DFT results

| Compound | Symmetry | Functional | Remark | Result | experiment |
|---|---|---|---|---|---|
| orthorhombic Hg(SCN)Cl | Pnma | r2SCAN+D4 | - | magnetic moment per atom 0.00 μ_B/atom | - |
| CaHg2CdF6 | P4/nmm | DFT-PBEsol | - | atomic volume 15.3 Å³ per atom | - |
| tetragonal RbFeF₄ | P4/mmm | r2SCAN with spin-orbit coupling in second variation | - | orbital contribution μL to the moment of the most magnetic atom in r²SCAN 0.009 μB | - |
| orthorhombic BaZnS₂ | Pnma | DFT-r2SCAN | - | formation energy from the elements -1.69 eV atom⁻¹ | - |
| trirutile MgTa₂O₆ | - | DFT-r2SCAN | - | atomic volume 11.4 Å³ per atom | volume = 11.38 Å³/atom (diffraction) |
| cubic LiNbRh₂ | Fm3̄m | DFT-PBE | - | calculated energy band gap 0.00 eV | - |
| Co4MnSe4 | R3m | DFT-r2SCAN | - | magnetic moment per atom 0.56 μ_B/atom | - |
| HoTi2B6 | P6/mmm | DFT-PBE | 4f moments left out | magnetic moment per atom 0.00 μ_B/atom | - |
| tetragonal CsKAu₂S₄ | P4/m | DFT-HSE06 | - | calculated smallest valence-to-conduction band separation at the same k-point 2.49 eV | - |
| MnCo2Ga5 | P42/mmc | DFT-r2SCAN | - | maximum local magnetic moment 3.73 μB; magnetization 0.62 T; abs((N_↑ − N_↓)/(N_↑ + N_↓)) at EF 28 %; lowest energy among non-FM spin configurations, referenced to FM 12 meV per magnetic atom | - |
| monoclinic Sr₂PbTiO₆ | P2₁/c | DFT-r2SCAN | - | formation energy from the elements -2.66 eV atom⁻¹ | - |
| tetragonal CsAgF₅ | P4/mmm | DFT-HSE06 | - | calculated smallest valence-to-conduction band separation at the same k-point 1.31 eV | - |
| rock-salt RbI | Fm-3m | DFT-r2SCAN | - | formation energy from the elements -1.73 eV atom⁻¹ | formation enthalpy = -330 kJ/mol, or -1.7 eV/atom (298 K, thermochemical table) |
| NaAgF4 | I4/mcm | DFT-PBE | - | magnetic moment per atom 0.00 μ_B/atom | - |
| monoclinic Na₃AlS₃ | C2 | r2SCAN+rVV10 | - | atomic volume 22.3 Å³ per atom | Na3AlS3 (P21/c): volume = 22.22 Å³/atom (diffraction) |
| NaLiBa2F6 | P21/c | the RPA on formation and cohesion (on PBEsol's orbitals) | - | RPA formation energy -3.61 eV atom⁻¹; RPA cohesive energy 4.56 eV atom⁻¹ | - |